orthorhombic AgPdO2 (No. 47) was studied in GGA-PBEsol (remark: doubtful: two programs disagree under PBEsol; without LO-TO splitting), where its highest-frequency Γ mode without LO–TO splitting equals 548 cm-1.

Within r²SCAN, orthorhombic Cu4Al (No. 65) is found to have a formation enthalpy of 0.12 eV per atom.

Within HSE, hexagonal NiAg2Sn2 (No. 187) (lattice fixed to that of NiCu2Sn2) is found to have a theoretical E_g of 0.00 eV.

hexagonal KInO2 (No. 194) ((11-20) plane strained biaxially by +2%) was studied in GGA-PBEsol, where its frequency of the lowest Γ-point optical mode (negative values denote imaginary frequencies) equals 47.33 cm-1, its average electronic part of the relative permittivity equals 3.980 and its directionally averaged long-wavelength refractive index equals 1.995.

δ-Pd2Al3 (+2% biaxial strain parallel to (11-20), zero out-of-plane strain) was studied in MVS, where its electronic density of states near the Fermi level (within about 0.2 eV) equals 0.226 states/eV per atom.

tetragonal Ru4NiAu (No. 123) was studied in GGA-PBEsol (remark: without LO-TO splitting), where its highest-frequency Γ mode without LO–TO splitting equals 257 cm-1.

rhombohedral NaAsSe2 (No. 166) was studied in GGA-PBEsol, where its static dielectric constant equals 66.0.

Within PET-MAD-S 1.6 (machine-learned potential), monoclinic BaSrBeAs2 (No. 8) is found to have a mean atomic volume of 28.8 Å³/atom.

monoclinic AlB3N3P (No. 8) was studied in GFN1-xTB (tight binding), where its m_e* equals 1.06 m₀.

Within PET-OMat-S (machine-learned potential), tetragonal Y4ScAl5 (No. 123) is found to have a mean atomic volume of 22.5 Å³/atom.

cubic VTlF3 (No. 221) was studied in AM05, where its max. atomic spin moment m_s equals 2.165 μB.

LuPt (Cmcm) was studied in r2SCAN+rVV10, where its electronic density of states near the Fermi level (within about 0.2 eV) equals 0.601 states/eV per atom and its mean magnitude of the group velocity on the Fermi surface equals 5.294 10⁵ m/s.

Within GFN1-xTB (tight binding), In3As2 (R-3m) (remark: without LO-TO splitting) is found to have a highest-frequency Γ mode without LO–TO splitting of 221 cm-1.

Within r2SCAN+SOC, trigonal Ca3Au2 (No. 164) is found to have a formation enthalpy of -0.71 eV per atom.

rhombohedral In3Al2P3As2 (No. 160) was studied in AM05, where its theoretical direct gap E_g,dir equals 0.664 eV.

Within PET-MAD-S 1.6 (machine-learned potential), orthorhombic PtSi (+6.75% [010]/[100] shear strain) is found to have a strain energy of 6.916 meV/atom and a shear component of the stress tensor of 2.171 GPa.

tetragonal Pt2CuGa (No. 123) was studied in HSE, where its formation enthalpy equals -0.63 eV per atom.

monoclinic Pb2Sn2SeSTe2 (No. 6) was studied in PBE0-1/3+SOC, where its mean atomic volume equals 31.1 Å³/atom.

TaIrSi (F-43m) was studied in DFT-LDA, where its m_e* equals 0.23 m₀.

orthorhombic In5Sn (No. 65) was studied in HSE, where its formation enthalpy equals 0.03 eV per atom.

Within evGW0@r2SCAN, tetragonal SrGeP2 (No. 122) is found to have a theoretical direct gap E_g,dir of 2.092 eV.

tetragonal Mg2NaAlTe4 (No. 121) was studied in DD-PBE0, where its theoretical E_g equals 3.37 eV.

orthorhombic ZnHg4SSe4 (No. 44) was studied in HISS, where its theoretical direct gap E_g,dir equals 0.575 eV and its orientationally averaged effective hole mass (harmonic average) equals 0.142 m₀.

alpha-N (No. 205) (at p = 3 GPa) was studied in vdW-DF3-opt1, where its mean atomic volume equals 15.0 Å³/atom.

Within PET-MAD-S 1.6+D3(BJ) (machine-learned potential), Sr2CuO2Cl (R-3m) is found to have a Hill shear modulus of 20.54 GPa, a VRH-averaged elastic modulus E of 55.03 GPa, a c11 of 89.63 GPa, a c12 of 46.66 GPa, a c13 of 38.33 GPa and a c33 of 89.30 GPa.

Within DFT-LDA, NbIrCo (P63/mmc) is found to have a mean atomic volume of 13.4 Å³/atom.

rhombohedral Zr3N4 (No. 166) was studied in evGW0@r2SCAN, where its theoretical direct gap E_g,dir equals 1.713 eV. Measurements on Zr3N4 (cubic Th3P4 type, I-43d) find a band gap of 1.6 eV (direct; spectroscopy combined with theory, soft X-ray spectroscopy).

Within revTPSS, cubic HfNi3 (No. 221) is found to have a formation enthalpy of -0.51 eV per atom. As measured, HfNi3 (P63/mmc) has a formation enthalpy of -200 kJ/mol.

hexagonal NbMo3Se8 (No. 187) was studied in GFN1-xTB (tight binding) (remark: doubtful: it relaxed to a cell whose proportions differ from the given one's by over 8%), where its electronic density of states near the Fermi level (within about 0.4 eV) equals 0.299 states/eV per atom.

rhombohedral Sc3In2AgSe8 (No. 160) was studied in r²SCAN, where its formation enthalpy equals -1.32 eV per atom.

trigonal PtSeTe (No. 156) was studied in r2SCAN+rVV10, where its electronic density of states near the Fermi level (within about 0.2 eV) equals 0.302 states/eV per atom and its mean magnitude of the group velocity on the Fermi surface equals 4.796 10⁵ m/s.

Within HSE, rhombohedral Sr2AgSb (No. 166) (remark: doubtful: the gap is so narrow that the bands may be inverted) is found to have an orientationally averaged effective hole mass (harmonic average) of 0.077 m₀.